First-principles data

Q: What does r2SCAN give for Al replacing Zn in Hf₂PdZnGe₂ (hafnium palladium zinc germanide) (Pmc2₁) (1 in every 4 substituted)?
A: The lattice constant a is 3.865 Å, the lattice constant b is 7.896 Å, the lattice constant c is 6.606 Å, the mean distance from the doped site to its 4 nearest neighbours is 2.584 Å and the change in volume per atom is 0.380 %.

Task: estimate the r2SCAN+rVV10 result for Re substituting for Pt in 1T-PtSe2 (P-3m1) (1 in 9).
Answer: lattice constant a 3.714 Å, lattice constant c 5.429 Å, mean distance from the doped site to its 6 nearest neighbours 2.540 Å and change in volume per atom 1.463 %

Task: estimate the r2SCAN result for Mg14YSn (Amm2).
Answer: lattice constant a 10.38 Å, lattice constant b 6.320 Å and lattice constant c 11.34 Å

Task: estimate the r2SCAN result for Au substituting for Pt in Mo6PtAg (Pm-3) (1 in 4).
Answer: lattice constant a 5.010 Å, mean distance from the doped site to its 12 nearest neighbours 2.813 Å and change in volume per atom 0.346 %

Task: estimate the r2SCAN result for Ag replacing Al in D0c AlPt₃ (1 in every 8 substituted).
Answer: lattice constant a 5.522 Å, lattice constant c 7.785 Å, mean distance from the doped site to its 12 nearest neighbours 2.814 Å and change in volume per atom 0.577 %

Task: estimate the r2SCAN result for Zn replacing Ni in Ba-Ni-Cu compound Ba₆NiCu (P3̄1c) (1 in every 4 substituted).
Answer: lattice constant a 7.892 Å, lattice constant c 15.16 Å, mean distance from the doped site to its 6 nearest neighbours 3.343 Å and change in volume per atom 1.703 %

Task: estimate the r2SCAN result for the Zr-Rh-Al compound ZrRhAl₂ (P4/mmm).
Answer: lattice constant a 3.014 Å and lattice constant c 7.080 Å

Q: What does HSE06 give for Br₃Ca₃P (Pm3̄m)?
A: The lattice constant a is 5.883 Å, the density is 3.188 g/cm³, the mean distance to the nearest neighbour is 2.942 Å and the mean distance from Br to its 4 nearest neighbours is 2.942 Å.

Task: estimate the r2SCAN result for La₂Fe₂Al₂C (lanthanum iron aluminum carbide) (C2/m).
Answer: lattice constant a 11.33 Å, lattice constant b 4.173 Å and lattice constant c 7.456 Å

Task: estimate the r2SCAN+rVV10 result for alpha-SSn.
Answer: lattice constant a 11.27 Å, lattice constant b 3.966 Å, lattice constant c 4.411 Å, density 5.080 g/cm³, mean distance to the nearest neighbour 2.629 Å and mean distance from S to its 3 nearest neighbours 2.644 Å
Experimentally, SSn (Pnma) has a = 11.32, b = 4.05, c = 4.242 Å (diffraction, on the paper's own axes) and a density of 5.08 g/cm³ (288 to 298 K).

Q: What does r2SCAN+D3(BJ) give for LiO₈ (lithium oxide) (P1̄)?
A: The lattice constant a is 4.066 Å, the lattice constant b is 4.918 Å and the lattice constant c is 4.932 Å.

Task: estimate the r2SCAN result for MoRuAl4 (Cmmm).
Answer: lattice constant a 4.514 Å, lattice constant b 8.492 Å and lattice constant c 4.523 Å

Task: estimate the r2SCAN result for In₂SnS (indium tin sulfide) (I4̄2d).
Answer: lattice constant a 6.233 Å, lattice constant c 12.79 Å, density 5.085 g/cm³, mean distance to the nearest neighbour 2.694 Å and shortest distance between two atoms 2.665 Å

Q: What does r2SCAN give for W replacing Ru in marcasite-type N₂Ru (1 in every 8 substituted)?
A: The lattice constant a is 4.032 Å, the lattice constant b is 4.923 Å, the lattice constant c is 2.737 Å, the mean distance from the doped site to its 6 nearest neighbours is 2.103 Å and the change in volume per atom is 0.803 %.

Task: estimate the r2SCAN result for Ag substituting for Ge in chalcopyrite ZnGeAs2 (I-42d) (1 in 8).
Answer: lattice constant a 5.675 Å, lattice constant c 11.24 Å, mean distance from the doped site to its 4 nearest neighbours 2.523 Å and change in volume per atom 0.401 %

Task: estimate the r2SCAN result for Cd replacing Sb (5-fold site) in La₂PtNi₄Sb₃ (lanthanum platinum nickel antimonide) (C222) (1 in every 9 substituted).
Answer: lattice constant a 6.201 Å, lattice constant b 6.227 Å, lattice constant c 10.10 Å, mean distance from the doped site to its 5 nearest neighbours 2.700 Å and change in volume per atom 0.304 %